Computed values

compound; symmetry; case; expt.; functional; remark; calculated smallest direct gap [eV]
rhombohedral Sc₃AlN₄; R3̄m, no. 166; (112̄0) facet, d_slab = 4.6 Å; -; HSE06; -; 0.992
rhombohedral bismuth(III) iodide; R3̄, no. 148; -; smallest direct gap 1.96 eV (single crystal, spectroscopic ellipsometry); HSE06@PBE; -; 2.987
monoclinic TaNO; C2/m, no. 12; (100) facet, d_slab = 12.4 Å; bulk TaNO (C2/m): smallest direct gap 2.59 eV (powder, optical); HSE06@PBE; -; 3.937
In3GaTe2Se2; C2; (100) surface, 12.2 Å film; -; LDA; doubtful: the cells may differ in a second way, such as a distortion that only some of them made, so their differences needn't come from the stated change; 0.649
monoclinic SnSiO₄; P2₁/c, no. 14; (010) facet, d_slab = 4.6 Å; -; HSE06; -; 3.736
monoclinic scandium orthoaluminate; C2/m, no. 12; (100) facet, d_slab = 12.5 Å; -; PBEsol; -; 4.291
BaCl2; P-62m; (10-10) surface, 13.8 Å film; -; PBE0@PBE; -; 6.849
SnHfS3; Pnma; -; -; PBEsol; -; 0.676